Calculated properties

[DFT (PBEsol)] Al5PtPd2 [I4/mmm, No. 139], on the lattice of Al5PtNi2: elastic constant C33 = 285.7 GPa, elastic constant C44 = 103.8 GPa, Poisson's ratio (Hill average) = 0.327, longitudinal speed of sound in a polycrystal = 6.363 km/s, transverse speed of sound in a polycrystal = 3.223 km/s, elastic Debye temperature = 454.6 K
[HSE06 hybrid DFT] SnBi2ZrO6 [R3, No. 146]: volume = 15.4 Å³/atom
[DFT (PBEsol)] GdScSi [I4/mmm, No. 139]: lattice constant a = 4.167 Å, lattice constant c = 15.45 Å, density = 5.701 g/cm³, mean distance to the nearest neighbour = 2.910 Å, shortest distance from Gd to its first shell of neighbours = 3.037 Å, longest distance from Gd to its first shell of neighbours = 3.056 Å; vs lab value: a = 4.234, c = 15.443 Å (powder X-ray diffraction)
[SevenNet-0 (machine-learned potential)] NiAgCu6 [P2/m, No. 10]: lowest optical phonon at the zone centre (negative if imaginary) = 51.05 cm⁻¹
[optPBE-vdW] CoNi5S8 [F-43m, No. 216], +0.8% uniaxial strain along [110]: density of states within about 0.4 eV of the Fermi level = 0.596 states/eV per atom
[TM] SrAuBi [P4/nmm, No. 129] (remark: doubtful: it includes the strain energy of another functional's geometry): energy relative to the P-6m2 structure = 20.61 meV/atom
[DFT (PBEsol)] Li2SrGeSe4 [I-42m, No. 121], at 0.5 GPa: volume = 23.3 Å³/atom
[r2SCAN+rVV10] CaNi2Sb2O4Se2 [I4/mmm, No. 139]: density of states within about 0.4 eV of the Fermi level = 0.457 states/eV per atom
[r2SCAN meta-GGA] Ge2Bi2Se5, 2D slab, +1% biaxial strain in its plane: electron affinity = 4.90 eV
[HSE06 hybrid DFT] KBe2F5 [C2], +1% uniaxial strain along [001], other dimensions held: computed smallest direct gap = 9.456 eV, energy relative to the unstrained cell = -0.100 meV/atom, uniaxial stress, positive in tension = 0.346 GPa
[HSE12] Nb2As2P [Cm, No. 8]: computed band gap = 0.00 eV
[MS2] CaIn2SrCl6 [R3, No. 146] (remark: doubtful: it includes the strain energy of another functional's geometry): formation energy = -1.85 eV/atom
[HSE06 hybrid DFT] W2TiSe6 [P-6m2] (remark: doubtful: so small a gap may close between the k-points): computed band gap = 0.06 eV
[r2SCAN meta-GGA] H4CrNBr3 [P63, No. 173]: largest spin moment on one atom = 3.801 μB
[PBEsol+SOC] CsHfSb [P4/nmm, No. 129]: density of states within about 0.2 eV of the Fermi level = 1.061 states/eV per atom
[r2SCAN meta-GGA] SrCaF4 [P4/mmm, No. 123], -3% biaxial strain in the (001) plane, other dimensions held: computed band gap = 7.86 eV